τ-Co21Ti2B6 by DFT (PBE) => formation energy per atom -0.30 eV per atom
HfZr2TiO8 in C222, -0.8% uniaxial strain along [001] by PBEsol0 => calculated band gap 5.33 eV
OsPt2Ni in P4/mmm by DFT (PBEsol) => second-order elastic constant C33 468.2 GPa, second-order elastic constant C44 151.9 GPa, free-carrier plasma energy averaged over all directions 6.792 eV, unscreened plasma energy in the basal plane 6.859 eV, c-axis unscreened plasma energy 6.658 eV, directionally averaged resistivity–mean free path product 5.029 10⁻¹⁶ Ω m²
Li3Pb in Fm-3m, on the lattice of Li3Ge by DFT (PBEsol) (remark: without LO-TO splitting) => highest-frequency Γ mode without LO–TO splitting 435 cm^-1
LiInO in No. 111 by r2SCAN meta-GGA (remark: doubtful: it includes the strain energy of another functional's geometry) => formation energy per atom -1.03 eV per atom
CuPt-ordered Ga0.5Al0.5As, at 0.5 GPa by HSE06@PBE => calculated minimum direct band gap 1.430 eV
Zr2PbSrO6 in No. 25 by DFT-LDA (remark: doubtful) => orientationally averaged effective hole mass (harmonic average) 2.177 m0
PtGe in No. 216 by RPBE => cell volume per atom 23.2 Å3/atom [expt.: PtGe (Pnma): volume 16.14 Å³/atom (diffraction)]
Cr4InAgSe8 in No. 216, -0.75% biaxial strain in the (111) plane by DFT (PBEsol) => a 10.61 angstrom, volumetric mass density 5.906 g cm⁻³, ⟨dNN⟩ 2.505 angstrom, shortest Ag–X distance (X in the first shell) 2.548 angstrom, maximum first-shell bond length around silver 2.549 angstrom, lattice strain perpendicular to the (111) planes 0.700 %
ordered Ba0.5Ca0.5Si2 in No. 164, on the lattice of BaSrSi4 by PET-OMat-S (machine-learned potential) (remark: without LO-TO splitting) => highest-frequency Γ mode without LO–TO splitting 391 cm^-1
PtVS2Se2 in No. 10 by PBE+D3(BJ) => mean bond length between the V site and its 6 nearest neighbours 2.461 angstrom
Ti3HfCN3 in Amm2, +2.25% biaxial strain in the (100) plane by GFN1-xTB (tight binding) => energy relative to the unstrained structure 12.23 meV per atom, average in-plane stress (tensile positive) 8.451 GPa